Computed values

Compound & Space group & System & Method & Calculated energy band gap [eV] & experimental value \\
\hline
HfSnS$_2$Se$_2$ & - & two-dimensional (2D) nanosheet, in-plane ε$_{xx}$ = ε$_{yy}$ = +6% & DFT (PBEsol) & 0.00 & - \\
AgAuTe & Cmcm, no. 63 & uniaxial [001] strain of -3% & DFT (PBE) & 0.00 & - \\
La$_2$NiMnS$_6$ & Fm$\bar{3}$m, no. 225 & under 7.5 GPa pressure & PW91 & 0.00 & - \\
ordered W$_{0.5}$Mo$_{0.5}$S$_2$ & P$\bar{6}$m2, no. 187 & uniaxial [0001] strain of +1.5% & r2SCAN meta-GGA & 1.09 & unstrained W0.5Mo0.5S2 (alloy, P63/mmc): band gap = 1.4 eV (photoluminescence at ambient conditions) \\
Zn6SeSTe4 & C222, #21 & - & WC & 0.94 & - \\
ordered Sc$_{0.75}$In$_{0.25}$N & C2/m, no. 12 & ordered, space group C2/m, 38% unlike pairs & AM05 & 0.78 & - \\
InGaS2 & - & sheet, on the lattice of InGaSe2 & PBEsol+D3(BJ) & 1.38 & - \\
AlB$_{12}$C$_2$ & R$\bar{3}$m, no. 166 & - & DFT-LDA & 0.00 & - \\
VOCl & - & sheet, +2% biaxial strain in its plane & HSE06 hybrid DFT & 2.54 & - \\
CaMgZnN2 & P2/c & - & PBE0 & 3.12 & CaMgZnN2 (alloy, P-3m1): band gap = 2.45 eV (300 K, band-to-band photoluminescence peak) \\
Ti2PdPtGeSi & Pmm2 & - & GLLB-SC & 0.99 & - \\
LaYGa$_2$O$_6$ & Fm$\bar{3}$m, no. 225 & - & HSE06@PBE & 4.79 & - \\
zinc-blende GaAs & F-43m & - & HSE06 hybrid DFT & 1.02 & band gap = 1.43 eV (sphalerite, at Γ) \\
alpha-GeTe & R3m & - & GW (G0W0@PBE) & 0.43 & optical gap = 0.8 eV (crystalline, approximate absorption edge, probably Burstein-shifted above the true gap) \\
HfWO$_5$ & Pm, no. 6 & - & SCAN & 0.63 & - \\
cadmium(II) sulfide & P6$_3$mc, no. 186 & lattice fixed to that of CdSe & r2SCAN meta-GGA & 1.30 & unstrained CdS (greenockite, P63mc): band gap = 2.4 eV \\